Simulation summary

formula; symmetry; system; method; remark; result; experimental value
orthorhombic PbO; Pmn2_1; in the SnO lattice; HSE06@PBE; -; theoretical smallest direct gap 2.543 eV; unstrained PbO (P4/nmm): smallest direct gap 2.84 eV (300 K, optical absorption)
monoclinic Zr2TiNiSi4; Pm; (010)-plane biaxial strain: -3%; PET-OMAD-S (machine-learned potential); -; volume 15 Å³ per atom; -
monoclinic Pb2STe; C2/m; -; PW91; -; hole mass (harmonic mean over directions) 0.335 m_e; -
rhombohedral LiAu; R-3m; -; GGA-PBE; -; formation energy -0.4 eV per atom; -
GeSi5C2; R3m; -1% biaxial strain in the (0001) plane; GGA-PBEsol; -; strain normal to the (0001) plane 0.380 %; -
PbWO5; Amm2; on the lattice of GeWO5; GGA-PBEsol; -; theoretical band gap 0.0 eV; -
orthorhombic SiO2; Pbcn; in the GeO2 lattice; HSEsol; -; theoretical band gap 4.6 eV; unstrained SiO2 (hexagonal, P3121): band gap 8.9 eV (direct)
A15 V3Si; -; -; GGA-PBE; -; "lattice constant a 4.712 Å; density 5.744 g/cm³; mean distance to the nearest neighbour 2.425 Å; shortest distance from V to its first shell of neighbours 2.356 Å; longest distance from V to its first shell of neighbours 2.885 Å"; a = 4.72 Å (A15), density 5.73 g/cm³
rhombohedral HgZnTe2; R3m; in the CdZnTe2 lattice; PET-MAD-S 1.6 (machine-learned potential); -; lowest optical phonon at the zone centre (negative if imaginary) 31.75 cm⁻¹; -
monoclinic Ga2AlN3; Cc; -3% (001) biaxial strain, out-of-plane dimension fixed; PBE0@PBE; -; theoretical band gap 4.7 eV; Ga2AlN3 (alloy, P63mc): band gap 4.09 eV (film, photoluminescence peak)
tetragonal Co2PdPtCu4; P4mm; (001)-plane biaxial strain: +0.75%; GGA-PBE; -; strain normal to the (001) plane -1.126 %; -
tetragonal Sr2TiRuO6; I4/m; -; GGA-PBE; -; "lattice constant a 5.566 Å; lattice constant c 7.913 Å; density 5.693 g/cm³; mean distance to the nearest neighbour 2.107 Å"; -
TiInN2; P4/mmm; -; DFT-LDA; without LO-TO splitting; highest zone-center phonon 539 cm⁻¹; -
PbCdSe2; R3m; -; PET-MAD-S 1.6 (machine-learned potential); -; volume 34 Å³ per atom; -
hexagonal FeSe; P6_3/mmc; -; PET-OMat-S (machine-learned potential); -; "elastic constant C44 17.03 GPa; Poisson's ratio (Hill average) 0.411; longitudinal speed of sound in a polycrystal 4.381 km/s; transverse speed of sound in a polycrystal 1.701 km/s; elastic Debye temperature 224.6 K"; FeSe (P4/nmm): Debye temperature 200 K (roughly, from the speeds of sound, on a single crystal)
AgInV2O6; P4/mmm; at 4 GPa; GGA-PBEsol; -; "lattice constant a 3.736 Å; lattice constant c 7.503 Å; density 6.670 g/cm³; mean distance to the nearest neighbour 2.014 Å; shortest distance from V to its first shell of neighbours 1.831 Å; longest distance from V to its first shell of neighbours 1.920 Å"; -
rhombohedral Sn3Si4Ge7; R3m; (0001)-plane biaxial strain: +0.5%; r²SCAN; -; theoretical band gap 0.0 eV; -
tetragonal ZrSiO4; I-4m2; -; GW (G0W0@PBE); -; theoretical band gap 5.4 eV; ZrSiO4 (amorphous): band gap 6.0 eV
rhombohedral CdZnS2; R3m; -; GGA-PBEsol; -; formation energy -0.7 eV per atom; -
tetragonal K2TaNbO6; P4/mmm; -; GGA-PBEsol; doubtful; shortest distance from Nb to another atom 1.992 Å; -
rhombohedral SnSi4CGe4; R3m; at a pressure of 9 GPa; DFT-LDA; -; volume 18 Å³ per atom; -
tetragonal CdPbBi2; P-4m2; -; PET-MAD-S 1.6 (machine-learned potential); doubtful: it relaxed to a cell whose proportions differ from the given one's by over 8%; formation energy 0.1 eV per atom; -
orthorhombic Sr2OBr2; Cmmm; -; SevenNet-0+D3(BJ) (machine-learned potential); -; volume 26 Å³ per atom; -
tetragonal CaMnBi2; I-4m2; -; PET-OMat-S (machine-learned potential); -; "shear modulus (Hill average) 17.66 GPa; Young's modulus (Hill average) 46.19 GPa; elastic constant C11 71.38 GPa; elastic constant C12 34.19 GPa; elastic constant C13 25.15 GPa; elastic constant C33 54.38 GPa"; -
AlIn4GaTe6; -; sheet; r2SCAN+D4; -; theoretical band gap 1.8 eV; -
LuNi4P2; P42/mnm; -0.75% biaxial strain in the (100) plane; GGA-PBEsol; -; "density of states within about 0.4 eV of the Fermi level 0.666 states/eV per atom; energy relative to the unstrained cell 1.299 meV/atom; mean in-plane stress, positive in tension -2.270 GPa"; -
Hg2Cd4Se3Te3; P3m1; -; GGA-PBEsol; without LO-TO splitting; highest zone-center phonon 189 cm⁻¹; -
tetragonal TiO2; P4_2/mnm; in the SnO2 lattice; rigid-ion Morse (force field); -; lowest optical phonon at the zone centre (negative if imaginary) 158.0 cm⁻¹; -
SrNiF4; Cmc21; -; PBE+U; -; magnetic moment 0.0 μB per atom; -
trigonal YGa2N3; P-3m1; -; PET-MAD-S 1.6 (machine-learned potential); -; lowest optical phonon at the zone centre (negative if imaginary) -114.3 cm⁻¹; -
tetragonal In3GaAs2Sb2; P-4m2; -; GGA-PBE; -; "lattice constant a 4.464 Å; lattice constant c 12.61 Å; density 5.336 g/cm³; mean distance to the nearest neighbour 2.700 Å; shortest distance from As to its first shell of neighbours 2.699 Å; longest distance from As to its first shell of neighbours 2.699 Å"; -
orthorhombic SnSi2Ge3; Imm2; -; GGA-PBEsol; -; lowest optical phonon at the zone centre (negative if imaginary) 60.96 cm⁻¹; -